Computed values

Crystal; Symmetry; System; Theory; Remark; Result; expt.
W2Se3Te; P3m1, No. 156; ε_[1-100] = -1.2%, uniaxial; rev-vdW-DF2; -; "lattice parameter a 3.331 Å; lattice parameter c 13.38 Å; D_calc 9.393 g/cc; mean nearest-neighbor separation 2.573 Å; shortest W–neighbor distance in the first coordination shell 2.540 Å; longest W–X distance (X = first-shell neighbor) 2.720 Å"; -
dicopper telluride; I41/amd, No. 141; -; DFT (PBE); doubtful; "lattice parameter a 7.469 Å; lattice parameter c 4.489 Å"; -
NiCu2Zn; P4/mmm, No. 123; -; DFT (PBE); -; "lattice parameter a 3.598 Å; lattice parameter c 3.699 Å; D_calc 8.711 g/cc; mean nearest-neighbor separation 2.544 Å"; a = 3.635, c = 3.635 Å (diffraction)
TiAuCu2; P4/mmm, No. 123; under biaxial strain of -2% in the (001) plane; DFT (PBEsol); -; "lattice parameter a 3.081 Å; lattice parameter c 5.853 Å; D_calc 11.11 g/cc; mean nearest-neighbor separation 2.617 Å; shortest Ti–neighbor distance in the first coordination shell 2.608 Å; longest Ti–X distance (X = first-shell neighbor) 3.081 Å"; -
Zr3Si3N8; R-3m, No. 166; -; DFT (PBEsol); -; "lattice parameter a 5.879 Å; lattice parameter c 15.18 Å; D_calc 5.153 g/cc; mean nearest-neighbor separation 1.972 Å"; -
Zr2TiPtSi4; Pm, No. 6; under biaxial strain of +1% in the (001) plane; DFT (r2SCAN); -; "lattice parameter a 5.067 Å; b-axis lattice constant 3.774 Å; lattice parameter c 7.130 Å; D_calc 6.577 g/cc; mean nearest-neighbor separation 2.514 Å; longest Pt–X distance (X = first-shell neighbor) 2.645 Å"; -
LuScSi2O7; C2; -3% biaxial strain in the (001) plane; DFT (PBEsol); -; "lattice parameter a 6.397 Å; b-axis lattice constant 8.358 Å; lattice parameter c 4.834 Å; D_calc 5.082 g/cc; mean nearest-neighbor separation 1.715 Å; shortest Si–neighbor distance in the first coordination shell 1.620 Å"; -
magnesium monosulfide; P63mc, No. 186; under biaxial strain of -1.5% in the (0001) plane; DFT (PBEsol); -; "lattice parameter a 3.941 Å; lattice parameter c 26.35 Å; D_calc 2.112 g/cc; mean nearest-neighbor separation 2.430 Å; shortest Mg–neighbor distance in the first coordination shell 2.427 Å; longest Mg–X distance (X = first-shell neighbor) 2.444 Å"; unstrained MgS (NaCl type, Fm-3m): density 2.66 g/cm³